Benchmark for Tb4NiCd (F-43m)

Lattice constant a. Calculations give 13.54 Å with PBE. In the lab it is 13.534 Å (Guinier powder X-ray diffraction).